We ran r2SCAN+D3(BJ) on PtSeTe in P-3m1 and found that its length of lattice vector a is 3.904 Å, its cell parameter along the c axis is 10.22 Å, its mass density is 9.886 g/cm^3, its average nearest-neighbour interatomic distance is 2.613 Å and its mean interatomic distance between selenium and its 3 nearest neighbouring atoms is 2.560 Å.
When willemite-II Si₃N₄ is calculated with DFT-PBEsol, the length of lattice vector a is 6.458 Å.
When P substituting for O (site 3 of 4) in TiV3O8 in P2/m (12.5% P) is calculated with DFT-PBE, the length of lattice vector a is 4.735 Å, the b is 2.857 Å, the cell parameter along the c axis is 10.58 Å, the mean distance between the dopant and its 3 nearest neighbours is 2.273 Å and the ΔV/V (per-atom volumes) is 14.80 %.
We ran DFT-r2SCAN on SnGeSeTe in R3m and found that its length of lattice vector a is 4.206 Å, its cell parameter along the c axis is 22.06 Å, its mass density is 5.867 g/cm^3, its average nearest-neighbour interatomic distance is 2.829 Å and its shortest interatomic distance is 2.824 Å.
When Mo replacing Ti in Hf₃TiC₄ in Pmmm (1 of 4 replaced) is calculated with DFT-PBEsol, the length of lattice vector a is 3.209 Å, the b is 4.542 Å, the cell parameter along the c axis is 6.416 Å, the mean distance between the dopant and its 6 nearest neighbours is 2.229 Å and the ΔV/V (per-atom volumes) is -0.238 %.
When NaScF₄ in R-3m is calculated with DFT-PBE, the length of lattice vector a is 3.775 Å, the cell parameter along the c axis is 18.48 Å, the mass density is 3.145 g/cm^3, the average nearest-neighbour interatomic distance is 2.151 Å and the mean interatomic distance between sodium and its 8 nearest neighbouring atoms is 2.475 Å.
We ran DFT-PBEsol on As replacing Ge (site 4 of 4) in W₅Ge₄Si₆ in P1 (1 of 8 replaced) and found that its length of lattice vector a is 3.246 Å, its b is 6.501 Å, its cell parameter along the c axis is 10.28 Å, its mean distance between the dopant and its 10 nearest neighbours is 2.668 Å and its ΔV/V (per-atom volumes) is 0.217 %.
When Ge replacing Si in B27 TiSi (dopant: Ge, 25%) is calculated with DFT-PBE, the length of lattice vector a is 6.587 Å, the b is 3.677 Å, the cell parameter along the c axis is 5.040 Å, the mean distance between the dopant and its 9 nearest neighbours is 2.629 Å and the ΔV/V (per-atom volumes) is 2.106 %.
We ran DFT-PBE on Mo2RuIrO8 in Cmmm and found that its length of lattice vector a is 6.727 Å, its b is 6.808 Å and its cell parameter along the c axis is 5.811 Å.
We ran DFT (LDA) on In replacing Ti in TiO₂ in I4/mmm (dopant: In, 8.33%) and found that its length of lattice vector a is 8.643 Å, its cell parameter along the c axis is 3.774 Å, its mean distance between the dopant and its 4 nearest neighbours is 2.019 Å and its ΔV/V (per-atom volumes) is 2.354 %.
We ran DFT (LDA) on trigonal Te and found that its length of lattice vector a is 4.278 Å, its cell parameter along the c axis is 5.927 Å, its mass density is 6.765 g/cm^3, its average nearest-neighbour interatomic distance is 2.899 Å and its shortest interatomic distance is 2.899 Å. When it is measured, a = 4.457, c = 5.927 Å (hexagonal) and the density is 6.24 g/cm³ (hexagonal (trigonal symmetry), 298 K).
When sphalerite-type CdTe is calculated with DFT-PBE, the length of lattice vector a is 6.595 Å. In experiments on it, a = 6.481 Å (cubic).
We ran DFT-PBEsol on GaBAs2 in P3m1 and found that its length of lattice vector a is 3.662 Å, its cell parameter along the c axis is 6.173 Å, its mass density is 5.337 g/cm^3, its average nearest-neighbour interatomic distance is 2.180 Å and its avg. NN distance (As) is 2.147 Å.
We ran DFT-PBEsol on hexagonal GeO₂ and found that its length of lattice vector a is 4.977 Å, its cell parameter along the c axis is 5.685 Å, its mass density is 4.275 g/cm^3, its average nearest-neighbour interatomic distance is 1.751 Å and its shortest interatomic distance is 1.751 Å. As measured, it has a = 4.987, c = 5.652 Å (diffraction) and a density of 4.2797 g/cm³ (quartz form, X-ray).
When SiO₂ in Ima2 is calculated with DFT-PBEsol, the length of lattice vector a is 9.824 Å and the cell parameter along the c axis is 5.148 Å.
We ran DFT-PBEsol on AuAgHg₂ in Pmm2 (with -1.5% equibiaxial strain parallel to (001) in the ordered crystal's frame) and found that its length of lattice vector a is 3.012 Å, its b is 4.671 Å and its cell parameter along the c axis is 5.314 Å.